Computed values

r2SCAN+D4+SOC run on InB3N3Sb [Cm] (remark: doubtful: it includes the strain energy of another functional's geometry) finished: formation energy = -0.81 eV/atom
r2SCAN+D3(BJ) run on CdI2-type tin diselenide finished: shear modulus (Hill average) = 19.84 GPa, Young's modulus (Hill average) = 49.41 GPa, Poisson's ratio (Hill average) = 0.245, longitudinal speed of sound in a polycrystal = 3.176 km/s, transverse speed of sound in a polycrystal = 1.846 km/s
GGA-PBEsol run on YSc2S3 [P-3m1, trigonal], -3% [11-20] uniaxial strain, lateral dimensions fixed finished: theoretical band gap = 0.00 eV
LAK run on titanium monoselenide [Pnma, orthorhombic], -2.4% (001) biaxial strain finished: reflectance at 589 nm = 47.10 %, refractive index at 589 nm = 2.868, extinction coefficient at 589 nm = 2.593, refractive index at 193 nm = 2.277, extinction coefficient at 193 nm = 2.031
PET-OMat-S (machine-learned potential) run on Na2ZnTiTe4 [I-4, tetragonal] finished: bulk modulus = 22 GPa
MACE-MPA-0 (machine-learned potential) run on InAl6As3Sb4 [R3m] finished: formation energy = -0.23 eV/atom
rev-vdW-DF2 run on rock salt aluminum phosphide [Fm-3m, cubic] finished: volume = 16.4 Å³/atom
r²SCAN run on magnesium metaborate [I4/m, tetragonal] finished: density = 2.777 g/cm³, mean distance to the nearest neighbour = 1.558 Å, lattice constant a = 5.689 Å, lattice constant c = 4.061 Å, mean distance from the O site to its 2 nearest neighbours = 1.483 Å
HSE run on Ga2B3N5 [Cm, monoclinic], +0.75% (010) biaxial strain finished: volume = 7.9 Å³/atom
rev-vdW-DF2 run on bismuth ferrite [P4mm, tetragonal] (remark: doubtful) finished: hole mass (harmonic mean over directions) = 1.937 m_e
r²SCAN run on Pt7Pd2 [P-31m] finished: volume = 15.2 Å³/atom
optB88-vdW run on Mo2VReS8 [Imm2, orthorhombic], -1.2% (010) biaxial strain (remark: doubtful) finished: electron effective mass = 0.68 m_e
HSE12 run on Hf4Zr2FeAs2 [Amm2, orthorhombic], uniaxially strained by -3% along [010] finished: volume = 18.6 Å³/atom
HSE03 run on hexagonal CsMgCl3 [P63/mmc] finished: theoretical band gap = 6.43 eV [expt.: band gap 8.5 eV]
r²SCAN run on hexagonal dichromium nitride, at 4 GPa finished: density of states within about 0.2 eV of the Fermi level = 1.008 states/eV per atom
PBEsol+D3(BJ) run on CH3N3O2Se [P-1], +1.6% biaxial strain in the (010) plane finished: theoretical smallest direct gap = 3.731 eV